{"compound": "rhombohedral Au6GaAlF12", "space_group": "R-3m", "system": "under 5 GPa", "method": "PBE+D3(BJ)", "remark": "doubtful: the gap is so narrow that the bands may be crossed or inverted", "computed band gap [eV]": 0.13}
{"compound": "hexagonal HfMoSe4", "space_group": "P-6m2", "system": "under 6 GPa", "method": "rev-vdW-DF2", "density of states at the Fermi level [states/eV per atom]": 0.243}
{"compound": "rhombohedral ordered Mg0.5Zn0.5Se", "space_group": "R3m", "method": "SevenNet-l3i5 (machine-learned potential)", "energy of formation [eV/atom]": -0.97}
{"compound": "orthorhombic perovskite calcium titanium oxide", "system": "+1% [001] uniaxial strain", "method": "WC", "volume [Å³/atom]": 11.1, "observed": "unstrained CaTiO3 (Pnma): volume = 11.18 Å³/atom (diffraction)"}
{"compound": "InCuH2O2", "space_group": "P-4m2", "system": "at 8 GPa", "method": "PBE+D3(BJ)", "volume [Å³/atom]": 9.9}
{"compound": "monoclinic LaYCo4P4", "space_group": "C2/m", "system": "-2% equibiaxial strain in (001)", "method": "PBE", "lattice constant a [Å]": 10.21, "lattice constant b [Å]": 3.822, "lattice constant c [Å]": 7.873, "density [g/cm³]": 6.836, "mean distance to the nearest neighbour [Å]": 2.381, "shortest distance from Co to its first shell of neighbours [Å]": 2.221}
{"compound": "orthorhombic ordered Sn0.125Si0.375Ge0.5", "space_group": "Amm2", "method": "PBE", "lattice constant a [Å]": 4.061, "lattice constant b [Å]": 8.139, "lattice constant c [Å]": 11.51, "density [g/cm³]": 4.310, "mean distance to the nearest neighbour [Å]": 2.451, "shortest distance from Ge to its first shell of neighbours [Å]": 2.401}
{"compound": "tetragonal copper gallium disulfide (CuGaS2)", "space_group": "P4/mmm", "method": "PET-OMat-S (machine-learned potential)", "energy of formation [eV/atom]": -0.28}
{"compound": "fluorite-type cobalt disilicide", "space_group": "Fm-3m", "method": "PBEsol", "energy of formation [eV/atom]": -0.58, "observed": "formation enthalpy = -24.6 kcal/mol, or -0.356 eV/atom (298 K)"}
{"compound": "Cd7S5Se2", "space_group": "R3m", "method": "PBEsol", "energy of formation [eV/atom]": -0.60}
{"compound": "rhombohedral Tl3AsS3", "space_group": "R3m", "system": "+6.75% [0001]/[11-20] shear strain", "method": "PBEsol", "hole mass (harmonic mean over directions) [m_e]": 0.369, "energy relative to the unstrained cell [meV/atom]": 2.584, "shear stress [GPa]": 0.470}
{"compound": "B2 AuZn", "space_group": "Pm-3m", "method": "AM05", "volume [Å³/atom]": 15.3, "observed": "volume = 15.58 Å³/atom (diffraction)"}
{"compound": "orthorhombic BiAlPAs", "space_group": "Pmm2", "system": "under 0.5 GPa", "method": "PBEsol", "mean Fermi velocity [10⁵ m/s]": 5.558}
{"compound": "AlGa5P6", "space_group": "Cm", "method": "HSE06@PBE", "computed band gap [eV]": 2.33}
{"compound": "diamond cubic silicon", "method": "PBE", "Poisson's ratio (Hill average)": 0.213, "Vickers hardness (empirical estimate) [GPa]": 9.463, "longitudinal speed of sound in a polycrystal [km/s]": 8.681, "transverse speed of sound in a polycrystal [km/s]": 5.241, "elastic Debye temperature [K]": 630.9, "observed": "Poisson's ratio = 0.28 (298 K), microindentation hardness = 1150 kgf/mm², or 11.28 GPa, longitudinal speed of sound = 8430 m/s, or 8.43 km/s, transverse speed of sound = 5.34 km/s, Debye temperature = 658 K (value at 0 K)"}
{"compound": "tetragonal lead titanium oxide", "space_group": "P4mm", "system": "-1.5% equibiaxial strain in (100)", "method": "GW (G0W0@PBE)", "computed smallest direct gap [eV]": 3.805}
{"compound": "β-quartz silicon dioxide", "system": "+1.5% equibiaxial strain in (0001)", "method": "PET-OMat-S (machine-learned potential)", "energy relative to the unstrained cell [meV/atom]": 2.925, "mean in-plane stress, positive in tension [GPa]": 2.240}
{"compound": "Al2AsSb", "space_group": "P-4m2", "method": "PBEsol", "volume [Å³/atom]": 25.9}
{"compound": "orthorhombic PdNiGe2", "space_group": "Pmc2_1", "system": "-2.25% [010] uniaxial strain", "method": "PBEsol", "longest distance from Ge to its first shell of neighbours [Å]": 2.891, "mean transverse strain [%]": 0.855}
{"compound": "WRe3O12", "space_group": "Pmm2", "system": "-0.8% uniaxial strain along [100]", "method": "LDA", "computed band gap [eV]": 0.00}
{"compound": "TiMo3S6Se2", "system": "sheet, +3% biaxial strain in its plane", "method": "PBE", "remark": "doubtful", "electron affinity [eV]": 5.82}
{"compound": "double perovskite MgBa2TeO6", "method": "PBE", "mean electron mass [m_e]": 0.33}
{"compound": "orthorhombic PtAg2H2", "space_group": "Immm", "method": "PBEsol", "energy of formation [eV/atom]": 0.08}
{"compound": "orthorhombic magnesium silicon nitride", "space_group": "Pna2_1", "method": "PBEsol", "lattice constant a [Å]": 5.276, "lattice constant b [Å]": 6.472, "lattice constant c [Å]": 4.994, "density [g/cm³]": 3.132, "mean distance to the nearest neighbour [Å]": 1.827, "shortest distance from Mg to another atom [Å]": 2.070, "observed": "a = 5.272, b = 6.473, c = 4.986 Å (300 K, time-of-flight neutron powder diffraction, on the paper's own axes), density = 3.12 g/cm³ (X-ray density, X-ray powder diffraction)"}